- Cu3Au-type Pt3Mn: rev-vdW-DF2 elastic-constant Debye temperature TD 313.6 K
- ordered Sn0.5Ge0.5Te (space group Cm), under biaxial strain of +2.25% in the (001) plane: DFT-PBEsol first-shell Te bond distance (max.) 3.294 Å
- ordered Ga0.5Al0.5As (space group P3m1): PET-MAD-S 1.6 (machine-learned potential) wavenumber of the lowest-lying optical phonon at the Brillouin zone centre (negative if imaginary) 70.36 cm⁻¹
- ordered Ga0.8Al0.2As (space group Imm2), +2.25% axial strain in the [010] direction: PBE+D3(BJ) calculated band gap 0.61 eV; vs measured: Ga0.8Al0.2As (alloy, F-43m): band gap 1.76 eV (film, low temperature, -400 mV bias, photocurrent onset)
- LiC (space group I41/acd): MACE-MPA-0 (machine-learned potential) elastic tensor component C11 90.31 GPa, elastic tensor component C12 49.32 GPa, elastic tensor component C13 25.58 GPa, elastic tensor component C33 78.47 GPa, elastic tensor component C44 -10.58 GPa
- Al4Te2SeS (space group P3m1): PBE+D3 calculated band gap 1.02 eV
- Ga2Ag2Se3Te (space group P3m1): PBE+D3(BJ) mean atomic volume 24.4 A^3/atom
- wurtzite aluminium arsenide: DFT-PBEsol static dielectric constant 11.6; vs measured: AlAs (zincblende, F-43m): static permittivity 10.06
- MnP-type platinum monogermanide (space group Pnma), under biaxial strain of +0.5% in the (001) plane: DFT-PBEsol a-axis length 5.769 Å, b lattice parameter 3.720 Å, unit cell dimension c 6.056 Å, ρ 13.68 g/cc, average nearest-neighbor distance 2.489 Å, shortest Ge nearest-neighbour distance 2.489 Å; vs measured: PtGe (Pnma): a = 5.75, b = 3.72, c = 6.11 Å (powder, X-ray diffraction, on the paper's own axes)
- MgTiO3 (space group R-3), on the lattice of MgSiO3: DFT-PBEsol G_Hill 104.0 GPa, VRH Young's modulus 280.8 GPa, elastic tensor component C11 471.7 GPa, elastic tensor component C12 298.7 GPa, elastic tensor component C13 222.6 GPa
- W5TaN6 (space group Pm): DFT (r2SCAN) mean atomic volume 10.3 A^3/atom
- zinc-blende Sn0.5Ge0.5: GFN1-xTB (tight binding) energy relative to the Imm2 phase -29.30 meV per atom
- Co5Cu3 (space group P-6m2): AM05 density of electronic states g(E) within roughly 0.2 eV on either side of the Fermi level 0.852 states/eV per atom, spin polarization near the Fermi level -61.33 %, maximum site-projected spin moment 1.652 μ_B
- 3C-SiC (space group F-43m), -1% uniaxial strain along [001]: GFN1-xTB (tight binding) ΔE vs. the undeformed cell 0.860 meV per atom, uniaxial normal stress (compression negative) -2.430 GPa
- Cd2Ni5VC2 (space group P4/mbm): DFT-PBE enthalpy of formation 0.29 eV per atom
- BiSbS2I2 (space group Pmn21), +1% axial strain in the [100] direction: PBE+D3(BJ) (remark: without LO-TO splitting) ω_max(Γ) 310 cm⁻¹
- MnNaP (space group P4/nmm): hybrid DFT (HSE06) total magnetic moment per atom 0.91 μB per atom
- titanium orthosilicate (space group F-43m): DFT-PBEsol calculated smallest valence-to-conduction band gap at the same k-point 4.264 eV
- paraelectric lithium metaniobate: DFT-PBEsol a-axis length 5.184 Å, unit cell dimension c 13.64 Å, ρ 4.642 g/cc, average nearest-neighbor distance 1.972 Å, shortest Nb nearest-neighbour distance 1.979 Å, first-shell Nb bond distance (max.) 1.979 Å; vs measured: a = 5.138, c = 13.499 Å (diffraction); LiNbO3 (trigonal 3m, R3c): density 4.64 g/cm³ (single crystal)
- AgCuAl (space group P3m1): DFT-PBE density of electronic states g(E) within roughly 0.2 eV on either side of the Fermi level 0.312 states/eV per atom, average Fermi velocity 9.353 10⁵ m/s
- PbCsClI2 (space group Pmmm): hybrid DFT (HSE06) calculated band gap 3.10 eV
- GaBAsSb (space group R3m): r2SCAN+rVV10 density of electronic states g(E) within roughly 0.2 eV on either side of the Fermi level 0.357 states/eV per atom
- Pb3GeSSe2Te, sheet, +1.5% uniaxial strain along a shortest lattice vector: DFT-PBE mh* (harmonic average over directions) 0.262 m_0, ΔE vs. the undeformed cell 0.988 meV per atom, 2D uniaxial stress σ (positive in tension) 0.475 N/m
- InGa3Te4 (space group P3m1), -2% uniaxial strain along [1-100]: PBE+D3(BJ) ΔE vs. the undeformed cell 2.392 meV per atom, uniaxial normal stress (compression negative) -1.189 GPa